Computed values

ordered AlP0.25As0.5Sb0.25 (R3m) was studied in DFT (LDA), where its formation energy equals -0.42 eV/atom.
Within GW (G0W0 from PBE), BaPbTi2O6 (P4/mmm) is found to have a theoretical band gap of 3.05 eV.
Ge2BiAsTe5 (P3m1) (on the lattice of Ge2SbAsTe5) was studied in rev-vdW-DF2, where its mean distance to the nearest neighbour equals 2.962 Å and its mean distance from the Bi site to its 6 nearest neighbours equals 3.146 Å.
AlWMo2 (P2/m) (-1.6% biaxial strain in the (100) plane) was studied in DFT-PBEsol, where its density of states within about 0.2 eV of the Fermi level equals 0.722 states/eV per atom, its mean Fermi velocity equals 4.027 10⁵ m/s, its energy relative to the unstrained cell equals 11.28 meV/atom and its mean in-plane stress, positive in tension equals -7.358 GPa.
Within DFT-PBEsol, NaLiS2 (P3m1) (remark: without LO-TO splitting) is found to have a highest zone-center phonon frequency of 456 cm-1.
β-Pd3Mg (Pm-3m) was studied in DFT-r2SCAN, where its lowest optical phonon at the zone centre (negative if imaginary) equals 133.6 cm⁻¹.
Within DFT-PBEsol, Ru2CoNiGe4 (R-3m) is found to have a volume of 13.1 Å³/atom.
NiW3 (Fm-3m) was studied in DFT-PBEsol, where its shear modulus (Hill average) equals 50.43 GPa, its Young's modulus (Hill average) equals 143.0 GPa, its elastic constant C11 equals 299.4 GPa, its elastic constant C12 equals 283.7 GPa, its elastic constant C44 equals 132.8 GPa and its Poisson's ratio (Hill average) equals 0.417.
ordered Sn0.5Ge0.5O2 (Cmmm) (+1% uniaxial strain along [100]) was studied in CHGNet 0.3.0 (machine-learned potential), where its volume equals 11.2 Å³/atom.
Within DFT-PBE, ordered Sn0.5Ge0.5N (Ima2) is found to have a volume of 14.4 Å³/atom.
Within Stillinger-Weber (force field), Hg4SSe2Te (P3m1) is found to have an elastic constant C44 of 16.55 GPa, a Poisson's ratio (Hill average) of 0.348, a longitudinal speed of sound in a polycrystal of 3.014 km/s, a transverse speed of sound in a polycrystal of 1.456 km/s and an elastic Debye temperature of 159.4 K.
Within EAM (force field), MoW3 (Fm-3m) (-2% biaxial strain in the (001) plane) is found to have a volume of 15.5 Å³/atom.
Ag2BiAsS4 (C2/m) was studied in DFT-PBE (remark: doubtful: it includes the strain energy of another functional's geometry), where its formation energy equals -0.10 eV/atom.
RuCo3Si4 (R3) (+2% biaxial strain in the (0001) plane) was studied in DFT-PBEsol, where its density of states within about 0.2 eV of the Fermi level equals 0.643 states/eV per atom, its spin polarisation near the Fermi level equals -39.61 %, its largest spin moment on one atom equals 0.237 μB, its energy relative to the unstrained cell equals 10.90 meV/atom and its mean in-plane stress, positive in tension equals 7.347 GPa.
trigonal K1.5Na0.5CrO4 (-2% uniaxial strain along [0001]) was studied in DFT-PBE, where its theoretical band gap equals 2.91 eV.
CeMgBiSb (P4/nmm) was studied in DFT-PBE, where its volume equals 28.4 Å³/atom.
NdMn2Si2 (I4/mmm) (+2% uniaxial strain along [001]) was studied in PET-OMat-S (machine-learned potential), where its energy relative to the unstrained cell equals 2.628 meV/atom and its uniaxial stress, positive in tension equals 2.486 GPa.
InI (P63/mmc) was studied in PET-OMAD-S (machine-learned potential), where its volume equals 49.5 Å³/atom. In the lab, InI (Cmcm) shows a volume of 37.35 Å³/atom (diffraction).
MoSi4C5 (P3m1) was studied in WC, where its density of states within about 0.2 eV of the Fermi level equals 0.154 states/eV per atom.
ordered Si0.5Ge0.5 (R-3m) (+3% biaxial strain in the (10-10) plane) was studied in DFT-PBE, where its energy relative to the unstrained cell equals 19.93 meV/atom and its mean in-plane stress, positive in tension equals 4.539 GPa.
ordered Sn0.25Ge0.5Si0.25O2 (Imm2) (at 4 GPa) was studied in DFT-r2SCAN, where its mean electron effective mass equals 0.29 m_e.
InAlO3 (R-3c) was studied in HSE06@PBE, where its theoretical band gap equals 3.70 eV.
Within DFT-PBEsol, ordered Ba0.5Sr0.5Au5 (P6/mmm) (-1.6% uniaxial strain along [0001]) (remark: doubtful: the k-mesh, or the interpolation on it, may be too coarse) is found to have an energy relative to the unstrained cell of 2.790 meV/atom and a uniaxial stress, positive in tension of -1.821 GPa.
cubic SrTiO3 (Pm-3m) (+2% biaxial strain in the (111) plane, other dimensions held) was studied in GW (G0W0 from LDA), where its theoretical band gap equals 3.06 eV. In experiments on unstrained SrTiO3 (cubic perovskite, Pm-3m), the band gap is 3.25 eV.
RbAlO2 (Fd-3m) (+2.4% biaxial strain in the (001) plane, other dimensions held) was studied in RPBE, where its energy relative to the unstrained cell equals 10.90 meV/atom and its mean in-plane stress, positive in tension equals 3.987 GPa.
ordered Sn0.25Ge0.25Si0.5O2 (Imm2) was studied in DFT-PBEsol, where its volume equals 9.3 Å³/atom.
A 2D form of GaN was studied in PET-OMat-S (machine-learned potential) (remark: without LO-TO splitting), where its highest zone-center phonon frequency equals 691 cm-1.
Within MACE-MPA-0 (machine-learned potential), Ta3NiSi4 (Pm) is found to have a formation energy of -0.37 eV/atom.
NaCl-type KI was studied in DFT-HSE06, where its theoretical smallest direct gap equals 4.969 eV. As measured, it has a band gap of 6.0 eV (rocksalt).
Within DFT-PBEsol, SnPtTe4 (P-3m1) is found to have a theoretical band gap of 0.00 eV.
PtNi3Cu2Al4 (P3m1) was studied in EAM (force field), where its lowest optical phonon at the zone centre (negative if imaginary) equals 35.95 cm⁻¹.
CaCl2-type CaBr2 (-1% uniaxial strain along [010]) was studied in HSE06@PBE, where its theoretical band gap equals 5.97 eV.